Calculated properties

Crystal, Space group, Case, experiment, Method, Hill shear modulus [GPa], Modulus of elasticity (Hill average) [GPa], Second-order elastic constant C11 [GPa], Second-order elastic constant C12 [GPa], Second-order elastic constant C44 [GPa]
CsCl-type CsI, "Pm-3m, no. 221", at a pressure of 0.5 GPa, "CsI (CsCl structure, Pm-3m) at ambient pressure: C12 6.6 GPa (298 K, adiabatic); CsI (CsCl type, Pm-3m) at ambient pressure: shear modulus 7.24 GPa (298 K, Hill average of measured single-crystal constants, ultrasonic pulse); CsI (Pm-3m) at ambient pressure: C11 24.34 GPa (single crystal, 298 K), C44 8.25 GPa (single crystal, 4.2 K); CsI (cubic, Pm-3m) at ambient pressure: Young's modulus 18 GPa (polycrystal, 293 K)", r²SCAN, 8.73, 21.87, 27.13, 8.59, 8.38